r²SCAN+D4 run on In2GaAlO6 [R3] finished: m_e* = 0.26 m0
PW91 run on Na3SbO4 [P-43n], +2% biaxial strain in the (111) plane, other dimensions held finished: directional harmonic mean hole mass ⟨1/m_h*⟩⁻¹ = 3.379 m0, energy difference ΔE with respect to the unstrained lattice = 3.397 meV/atom, average in-plane normal stress (+ tensile, − compressive) = 1.604 GPa
PBE run on Li2TaPO6 [P4/m] finished: bulk modulus B = 181 GPa
r²SCAN+rVV10 run on ordered SnS1.5Se0.5 [Cm] finished: mean atomic volume = 23.9 Å^3/atom
GW (G0W0@PBEsol) run on Be2C [Fm-3m], -0.75% uniaxial strain along [111] finished: calculated bandgap = 1.94 eV
PBEsol run on TiS2 [Fm-3m], on the lattice of ZrS2 finished: average nearest-neighbor distance = 2.677 Å, average of the 8 shortest interatomic distances from the Ti site = 2.677 Å
PBEsol run on MoGeSi [P21/m], +2% uniaxial strain along [100] finished: D(E) averaged from about 0.4 eV below to about 0.4 eV above E_F = 0.147 states/eV per atom
PBE run on InGaAlN3 [Cm], +2% uniaxial strain along [100] finished: m_e* = 0.15 m0
HSE06 run on CrS2, nanosheet finished: maximum spin magnetic moment on a single atom = 2.835 μ_B
PBE run on Co3S4 [Fd-3m], +1.5% uniaxial strain along [001] finished: D(E) averaged from about 0.4 eV below to about 0.4 eV above E_F = 0.617 states/eV per atom
MACE-MPA-0 (machine-learned potential) run on YScO3 [P63/mmc], +1.6% uniaxial strain along [1-100] finished: mean atomic volume = 13.9 Å^3/atom
SevenNet-0 (machine-learned potential) run on InGaO3 [P63/mmc] finished: formation energy from the elements = -1.76 eV/atom
PW91 run on Hf3Zr3C2N2 [Pm] finished: D(E) averaged from about 0.2 eV below to about 0.2 eV above E_F = 0.598 states/eV per atom
PBE run on TaNb2N3 [Amm2], +1% uniaxial strain along [100] finished: longest center-to-vertex distance in the N coordination polyhedron = 2.232 Å, mean transverse normal strain = -0.203 %
PBEsol run on ZrNbO4 [P4/mmm] finished: density ρ = 6.567 g/cm3, average nearest-neighbor distance = 2.157 Å, lattice constant a = 3.552 Å, unit-cell edge length c = 4.972 Å, average of the 8 shortest interatomic distances from the Nb site = 2.151 Å
PBEsol run on CaZrSb2 [R-3m], on the lattice of CaZrBi2 finished: calculated bandgap = 0.00 eV
PBE+SOC run on wurtzite Si0.5Ge0.5 [P63mc] (remark: doubtful: it includes the strain energy of another functional's geometry) finished: energy relative to the Cm phase = 28.07 meV/atom
PBEsol run on willemite-II Si3N4 [I-43d] (remark: doubtful) finished: directional harmonic mean hole mass ⟨1/m_h*⟩⁻¹ = 1.316 m0
rev-vdW-DF2 run on Pb5C3Ge2 [P3m1] finished: D(E) averaged from about 0.2 eV below to about 0.2 eV above E_F = 0.288 states/eV per atom
r²SCAN+rVV10 run on LiTaO3 [P4/mbm] (remark: doubtful: it includes the strain energy of another functional's geometry) finished: energy relative to the Pnma phase = -1.28 meV/atom
PBEsol run on ordered In0.75Ga0.25P [P-43m], -2% uniaxial strain along [111] finished: calculated bandgap = 0.72 eV [experiment: In0.75Ga0.25P (P63mc): band gap = 1.6 eV (nanostructure, 10 K, photoluminescence assigned to band-to-band emission)]
vdW-DF-cx run on ScBN2 [C2/m] finished: D(E) averaged from about 0.2 eV below to about 0.2 eV above E_F = 0.116 states/eV per atom
PBE run on rutile GeO2, at 15 GPa finished: mean atomic volume = 9.1 Å^3/atom [experiment: GeO2 (P42/mnm) at ambient pressure: volume = 9.26 Å³/atom (diffraction)]
PBEsol run on WTeO6 [P21] (remark: doubtful) finished: average nearest-neighbor distance = 1.876 Å